Crystal  Space group  Functional  Remark  Result  measured
monoclinic Gd₂O₃  -  hybrid DFT (HSE06)  -  computed direct gap E_g^dir 5.50 eV; crystallographic density D_x 8.31 g cm⁻³  optical gap = 5.1 eV (roughly, at an unstated temperature, by electron energy-loss spectroscopy, on a thinned polycrystal), density = 8.298 g/cm³ (monoclinic)
Nd3FeO6  Cmc21  r2SCAN+U fit to orders, Monte Carlo  -  Curie temperature from energy mapping 12 K  -
K₂MnBr₆ (potassium manganese bromide)  I4/m, no. 87  r2SCAN+rVV10  -  bulk modulus K 19 GPa  -
Br₂Cs₂I₄Pd  I4/mmm, no. 139  r2SCAN+rVV10  -  V/N 37.6 Å^3/atom  -
Tl2MnS6  R-3  DFT (r2SCAN)  -  decomposition energy ΔE_d (compound minus competing phases) 35 meV/atom  -
PdPtI4  P21  HSE06+D3  -  net magnetic moment μ 0.00 μ_B/atom  -
ScInTe2  R-3m  r2SCAN+rVV10  -  net magnetic moment μ 0.00 μ_B/atom  -
CsFeTe₂ (cesium iron telluride)  I-4m2, no. 119  r2SCAN+rVV10  -  V/N 35.0 Å^3/atom  -
NaNbO₃ (sodium niobium oxide)  Pnma, no. 62  DFT-PBE  -  V/N 12.5 Å^3/atom  NaNbO3 (Pbcm): volume = 11.92 Å³/atom (diffraction)
MgFeO3  R3  r2SCAN+U  -  max. atomic moment 3.77 μ_B; magnetization 0.95 T; energy of the lowest non-ferromagnetic order relative to the ferromagnetic state 1.1 meV per magnetic atom  -
intermetallic RbAu₄Sn₂  I422, no. 97  DFT (r2SCAN)  -  formation enthalpy -0.14 eV atom⁻¹  -
CsFeO₂ (cesium iron oxide)  R-3c, no. 167  r2SCAN+U  -  net magnetic moment μ 0.00 μ_B/atom  -
TlInO2Cl2  Pmm2  DFT (r2SCAN)  -  V/N 21.1 Å^3/atom  -
LiV₂F₇ (lithium vanadium fluoride)  C222₁, no. 20  r2SCAN+rVV10  the magnetic order is undecided  max. atomic moment 1.58 μ_B; magnetization 0.43 T; energy of the lowest non-ferromagnetic order relative to the ferromagnetic state 0.0 meV per magnetic atom  -
BeMnSiTe₄  I-4, no. 82  r2SCAN+rVV10  -  max. atomic moment 4.36 μ_B; magnetization 0.00 T; energy of the lowest non-ferromagnetic order relative to the ferromagnetic state -6 meV per magnetic atom  -
CsTlHgF6  P312  r2SCAN+rVV10  -  shear modulus of elasticity 5 GPa; Young's modulus E 15 GPa  -